[r2SCAN] tetragonal Li₂InGaSe₄ [I4̄, tetragonal], at 3 GPa (remark: without LO-TO splitting): highest-frequency Γ mode without LO–TO splitting = 412 1/cm
[r2SCAN] orthorhombic Au₂Pt [Immm, orthorhombic], on the lattice of Rh2Pt (remark: without LO-TO splitting): highest-frequency Γ mode without LO–TO splitting = 200 1/cm
[r2SCAN] tetragonal BaMgAl [I4/mmm, tetragonal], -2% uniaxial strain along [110] (remark: without LO-TO splitting): highest-frequency Γ mode without LO–TO splitting = 297 1/cm
[PBEsol] triclinic CsRbHOCl [P1, triclinic], +1.5% biaxial strain in the (001) plane, other dimensions held (remark: without LO-TO splitting): highest-frequency Γ mode without LO–TO splitting = 3652 1/cm
[PET-MAD-S 1.6 (machine-learned potential)] rocksalt mercury sulfide [Fm3̄m, cubic] (remark: without LO-TO splitting): highest-frequency Γ mode without LO–TO splitting = 125 1/cm [measured: HgS (P3121): highest zone-centre phonon 342 cm⁻¹ (Raman and infrared spectroscopy)]
[PBEsol] monoclinic GaAl₃PSb₃ [Cm, monoclinic] (remark: without LO-TO splitting): highest-frequency Γ mode without LO–TO splitting = 403 1/cm
[r2SCAN] In4AlN2Sb3 [R3m] (remark: without LO-TO splitting): highest-frequency Γ mode without LO–TO splitting = 684 1/cm
[HSE06] Cs2ZnF4 [I4/mmm] (remark: without LO-TO splitting): highest-frequency Γ mode without LO–TO splitting = 375 1/cm
[MACE-MPA-0 (machine-learned potential)] hexagonal Hg₂WMoN₄ [P6̄m2, hexagonal] (remark: doubtful: it relaxed to a cell whose proportions differ from the given one's by over 8%; without LO-TO splitting): highest-frequency Γ mode without LO–TO splitting = 761 1/cm
[PBEsol] tetragonal CsCuC₂ [P4₂/mmc, tetragonal], +1.5% uniaxial strain along [110], other dimensions held (remark: without LO-TO splitting): highest-frequency Γ mode without LO–TO splitting = 1928 1/cm [measured: unstrained CsCuC2 (P42/mmc): highest zone-centre phonon 1945 cm⁻¹ (powder, Raman)]
[PET-OMat-S (machine-learned potential)] rhombohedral Mg₂Cd₂HgTe₅ [R3m, rhombohedral], -1.2% biaxial strain in the (0001) plane (remark: without LO-TO splitting): highest-frequency Γ mode without LO–TO splitting = 264 1/cm
[r2SCAN] rhombohedral Sn₂Ge₃Si₃ [R3m, rhombohedral] (remark: without LO-TO splitting): highest-frequency Γ mode without LO–TO splitting = 426 1/cm
[r2SCAN] orthorhombic NaCuSe [Cmcm, orthorhombic], at 2 GPa (remark: without LO-TO splitting): highest-frequency Γ mode without LO–TO splitting = 318 1/cm
[optB86b-vdW] orthorhombic NbPt [Pmma, orthorhombic], +1.6% uniaxial strain along [001] (remark: without LO-TO splitting): highest-frequency Γ mode without LO–TO splitting = 209 1/cm
[HSE06] tetragonal TaCoGe [P4/nmm, tetragonal] (remark: without LO-TO splitting): highest-frequency Γ mode without LO–TO splitting = 335 1/cm
[PBEsol] monoclinic SrGeNb₂O₈ [C2/m, monoclinic], -2% biaxial strain in the (001) plane (remark: without LO-TO splitting): highest-frequency Γ mode without LO–TO splitting = 897 1/cm